[rVV10] Nb3VO10 (Pm): formation energy = -2.73 eV atom⁻¹
[r²SCAN+D3(BJ)] Ge1 Pb1 S6 Se2 Zr2 (No. 8), biaxially strained by +1% in the (100) plane, cell otherwise fixed: E_strain = 1.438 meV/atom, average in-plane stress (σxx + σyy)/2 (tensile > 0) = 0.963 GPa
[HSE] Cu1 Ta1 (No. 129): D(E) averaged from about 0.2 eV below to about 0.2 eV above EF = 0.704 states/eV per atom, mean magnitude of the group velocity on the Fermi surface = 4.208 10⁵ m/s
[SevenNet-0 (machine-learned potential)] Ba2BiSbO6 (R-3): average volume per atom = 16.3 Å³/atom; vs observed: volume = 15.66 Å³/atom (diffraction)
[r²SCAN] InGa3N4 (R3m), +1.5% shear strain between [1-100] and [11-20]: E_strain = 0.902 meV/atom, shear stress = 1.555 GPa
[TM] Cu1 Mg1 Ni1 Zn1 (No. 216): D(E) averaged from about 0.2 eV below to about 0.2 eV above EF = 0.416 states/eV per atom, mean magnitude of the group velocity on the Fermi surface = 7.821 10⁵ m/s
[AM05] Al2NP (Pmn21) (remark: doubtful: the gap is so narrow that the bands may be inverted): average electron effective mass = 0.23 m_e
[HSE] Au3 K1 Na2 P1 Sb1 (No. 160), -1.6% biaxial strain parallel to (0001): average volume per atom = 25.0 Å³/atom
[r²SCAN] O1 Sn2 (No. 164): crystallographic density Dx = 7.132 g/cm3, mean NN distance = 2.483 Å, cell length a = 3.190 Å, unit-cell parameter c = 6.695 Å, mean distance between the tin site and the 3 closest atoms = 2.483 Å
[HSE06@PBE] LiInO2 (I41/amd): calculated minimum vertical band gap = 4.011 eV
[rVV10] LuBr2Cl (P1): lowest ω_opt(Γ) (< 0 if imaginary) = 48.73 cm-1
[GGA-PBEsol] chalcopyrite CuAlSe2, -1% biaxial strain parallel to (100) (remark: doubtful): static dielectric constant κ = 10.1; vs observed: unstrained CuAlSe2 (I-42d): static permittivity = 8.28 (in the basal plane, polarised infrared reflectivity)